crystal	space group	case	functional	remark	result	measured
K3YF6	P21/c	-	r2SCANh	the highest of several in any direction	LO phonon at Γ 474 cm⁻¹	-
EuIr2Si2	I4/mmm	-	HSE06 hybrid DFT	-	volume 17.2 Å³ per atom	volume 16.78 Å³/atom (diffraction)
SmAlO3	Pnma	-	revPBE	4f levels left out	calculated least direct gap 4.92 eV	-
CrO2Pd delafossite	-	-	HSE06+D3	-	spin moment of Cr 2.40 μB	ordered moment 2.2 μB (delafossite, single crystal, for Cr, 2 K, single-crystal neutron diffraction)
cubic lutetium dihydride	-	-	r2SCAN+rVV10	-	energy of formation -0.79 eV per atom	formation enthalpy -208 kJ/mol
CdCuO6Se2	P2_1/c, no. 14	structure from r2SCAN relaxation	LC-ωPBE	-	calculated least direct gap 9.23 eV	-
YTe3 (yttrium tritelluride)	Cmcm, no. 63	-	BLYP	it relaxed far from the starting structure	energy of formation -0.88 eV per atom	-
AlO(OH) (aluminum oxyhydroxide)	Pmn2_1, no. 31	-	r2SCAN0	-	elastic constant C33 376 GPa; elastic constant C44 174 GPa; elastic constant C66 138 GPa	-